Simulation summary

r²SCAN gives K2NaAlAs2 [Ibam, no. 72] a formation energy of -0.73 eV/atom.
PET-OMat-S (machine-learned potential) predicts that Fe9PtPd2 [Cmmm] has a lowest Γ-point phonon frequency excluding acoustic modes (imaginary reported as negative) of -36.65 cm^-1.
PBE gives Ti8Si5Ge3 [Cm, no. 8] (2 GPa) a volume of 15.3 A^3/atom.
As measured, TaTe2 (C2/m) has a band gap of 0 eV (metallic, no gap). LDA (VWN) predicts that tantalum(IV) telluride [Pa-3, no. 205] has a calculated E_gap of 0.00 eV.
When Fe (Im-3m) is measured, the saturation moment per atom is 2.2 μB (bcc). TPSS gives ferrite (elemental iron) a net magnetization of 2.37 μ_B/atom.
MACE-MPA-0 (machine-learned potential) gives Y4AlN5 [R-3m] a Voigt–Reuss–Hill shear modulus of 85.83 GPa, a modulus of elasticity (Hill average) of 219.8 GPa, a c11 of 291.0 GPa, a c12 of 125.5 GPa, a c13 of 81.32 GPa and a c33 of 342.1 GPa.
PBE gives Nb5MoC3N3 [P3m1] a formation energy of -0.69 eV/atom.
vdW-DF-cx gives K5CuSb2 [R-3m, no. 166] (biaxially strained by -2.4% in the (0001) plane) a m_e* of 0.21 mₑ.
PBE predicts that β-YPS [C2/m, no. 12] (+0.8% axial strain in the [001] direction) has an E_strain of 0.278 meV/atom and a uniaxial stress σ (positive in tension) of 0.963 GPa.
SevenNet-l3i5 (machine-learned potential) predicts that Sr2ZrHfO6 [Pmm2, no. 25] (remark: without LO-TO splitting) has an ω_max(Γ) of 746 cm^-1.
PBE gives InAl3O6 [Cm] (+2.4% biaxial strain in the (010) plane) a calculated E_gap of 3.03 eV.
RPBE predicts that gallium(III) antimonide [I-4m2, no. 119] (-2.25% axial strain in the [110] direction) (remark: doubtful) has an E_strain of 3.610 meV/atom.
Experimentally, unstrained NiO (NaCl type, rhombohedrally distorted, R-3m) has an ordered moment of 1.8 μB (for Ni). r²SCAN predicts that nickelous oxide [R-3m, no. 166] (biaxially strained by +3% in the (0001) plane) has a maximum local spin moment of 1.573 Bohr magnetons.
r²SCAN gives In3GaAs4 [R3m, no. 160] (using the In3GaP4 cell parameters) a mean NN distance of 2.485 Å and an avg. NN distance at the As site (4 neighbors) of 2.512 Å.
PBEsol gives Ta2NbC2Si [I4mm, no. 107] a volume of 13.8 A^3/atom.
rSCAN gives ZrPtNi2Si4 [Pm, no. 6] a DOS near E_F (about ±0.2 eV) of 0.373 states/eV per atom.
rev-vdW-DF2 predicts that WMo3Se2Te6 [P3m1, no. 156] (+1.5% axial strain in the [1-100] direction) has a lattice constant a of 3.513 Å, a length of lattice vector c of 27.52 Å, a density of 7.950 g cm⁻³, a mean NN distance of 2.674 Å, a shortest center-to-vertex distance in the Te coordination polyhedron of 2.720 Å and a distance from Te to its farthest first-shell neighbor of 2.742 Å.
PBEsol predicts that Sr2CrN3 [P-1, no. 2] (12 GPa) has a m_e* of 1.05 mₑ.
RPBE predicts that RuRhCo2 [Cmmm] (+1.6% biaxial strain in the (001) plane, other dimensions held) has a calculated E_gap of 0.00 eV.
PBE gives LaSi2TaO8 [I-4m2, no. 119] a lowest Γ-point phonon frequency excluding acoustic modes (imaginary reported as negative) of 101.0 cm^-1, an orientationally averaged electronic relative permittivity ε_r,∞ of 4.269, a polarization-averaged long-wavelength refractive index of 2.066 and a refractive index difference n_e − n_o of 0.085.
LDA predicts that In5PAs4 [I-4m2, no. 119] (+3% axial strain in the [110] direction) has a calculated E_gap of 0.00 eV.
PBEsol gives MgCdSSe [P3m1] a formation energy of -0.93 eV/atom.
HSE06 gives Sn3S2Se4 [C2/m] a calculated E_g (direct) of 1.678 eV.
LDA gives TaMoCSi [R3m] a DOS near E_F (about ±0.2 eV) of 0.812 states/eV per atom and an avg. Fermi velocity v_F of 3.744 10⁵ m/s.